DFT results

According to DFT (PBEsol), CaSrTi2O6 (P4/mmm) (at 3 GPa) (remark: doubtful) has a hole mass (harmonic mean over directions) of 1.095 m_e.

According to rigid-ion Morse (force field), GeSiO4 (P21/c) (-1% uniaxial strain along [100]) has an energy relative to the unstrained cell of 1.017 meV/atom and a uniaxial stress, positive in tension of -3.799 GPa.

At the DFT-LDA level, rhombohedral Mg2SiGeO6 (R3) (+0.5% biaxial strain parallel to (0001)) shows a volume of 9.1 Å³/atom.

According to DFT (PBE), L12 MnNi3 (Pm-3m) has a net moment of 1.24 μB/atom. Experiment gives MnNi3 (Pm-3m) a saturation moment per atom of 1.02 μB (Cu3Au type (L1_2)).

At the r2SCAN meta-GGA level, tetragonal hafnium germanate (P-4m2) shows a volume of 10.5 Å³/atom. As measured, HfGeO4 (I41/a) has a volume of 10.34 Å³/atom (diffraction).

According to PBE+D3(BJ), trigonal NbMoSSe3 (P3m1) has an energy of formation of -0.82 eV/atom.

At the PW91 level, hexagonal MoReSe4 (P-6m2) (using the MoReS4 cell parameters) shows a density of states within about 0.2 eV of the Fermi level of 0.458 states/eV per atom.

At the DFT (PBE) level, rhombohedral strontium nitride bromide (R-3m) (using the Sr2NCl cell parameters) shows a static permittivity of 13.9.

At the PET-OMat-S (machine-learned potential) level, hexagonal Ge3Si3N8 (P-6) (+3.6% biaxial strain parallel to (0001)) shows an energy relative to the unstrained cell of 40.09 meV/atom and a mean in-plane stress, positive in tension of 14.61 GPa.

At the WC level, MnGa (P4/mmm) (on the lattice of TiGa) shows a density of states within about 0.2 eV of the Fermi level of 0.613 states/eV per atom, a mean Fermi velocity of 4.322 10⁵ m/s, a spin polarisation near the Fermi level of -31.63 % and a largest spin moment on one atom of 2.954 μB.

According to DFT-LDA, rhombohedral Zn2PBr (R3m) has a bulk modulus of 46 GPa.

At the DFT (PBEsol) level, cubic Li3Ag (Fm-3m) shows a density of 3.310 g/cm³, a mean distance to the nearest neighbour of 2.757 Å, a lattice constant a of 6.368 Å and a mean distance from the Ag site to its 8 nearest neighbours of 2.757 Å. In the lab, Li3Ag (Fm-3m) shows a = 6.515 Å (X-ray powder diffraction).

At the DFT (PBEsol) level, tetragonal Fe2Pt3Ni3 (P4mm) (under biaxial strain of +1.5% in the (001) plane, other dimensions fixed) shows a net moment of 1.16 μB/atom.

According to PET-OMat-S+D3(BJ) (machine-learned potential), orthorhombic Mg5S3SeTe (Imm2) has a shear modulus (Hill average) of 15.20 GPa, a Young's modulus (Hill average) of 41.54 GPa, a Poisson's ratio (Hill average) of 0.366, a longitudinal speed of sound in a polycrystal of 5.036 km/s, a transverse speed of sound in a polycrystal of 2.315 km/s and an elastic Debye temperature of 266.2 K.

According to AM05, hexagonal Ag2AuNbO4 (P-6m2) (remark: doubtful: the k-mesh, or the interpolation on it, may be too coarse) has a density of states within about 0.2 eV of the Fermi level of 0.163 states/eV per atom.

According to MACE-MPA-0 (machine-learned potential), tetragonal SmNiFeSn2 (I-4m2) (P = 2 GPa) has a volume of 20.1 Å³/atom.

At the PET-OMat-S (machine-learned potential) level, Li2CdZnP2 (R3m) (-1.5% uniaxial strain along [1-100]) shows an energy relative to the unstrained cell of 1.282 meV/atom and a uniaxial stress, positive in tension of -1.593 GPa.

At the r2SCAN meta-GGA level, K3TaNb2O9 (Amm2) (+4.5% biaxial strain in the (100) plane, other dimensions held) (remark: doubtful) shows a hole mass (harmonic mean over directions) of 1.776 m_e.

According to DFT-LDA, a sheet of HfSSe has a calculated smallest direct gap of 0.832 eV.

At the rev-vdW-DF2 level, hexagonal Ti2WMoTe8 (P-6m2) (+1.6% axial strain along [1-100] at fixed cross-section) shows a mean distance to the nearest neighbour of 2.767 Å, a shortest distance from Ti to its first shell of neighbours of 2.774 Å and a longest distance from Ti to its first shell of neighbours of 2.777 Å.

According to optB88-vdW, a freestanding sheet of nickel oxide (using the SnO cell parameters) has a calculated band gap of 0.00 eV.

At the DFT-LDA level, trigonal RhCo2Ni (P3m1) (remark: doubtful: it includes the strain energy of another functional's geometry) shows an energy of formation of 0.12 eV/atom.

According to DFT (PBE), YbMnO2 (R-3m) (remark: not the ground state) has a volume of 12.0 Å³/atom.

At the DFT (PBEsol) level, rhombohedral FeCoPt2 (R3m) shows a density of 15.76 g/cm³, a mean distance to the nearest neighbour of 2.509 Å, a lattice constant a of 2.695 Å, a lattice constant c of 25.38 Å and a shortest distance from Pt to another atom of 2.614 Å.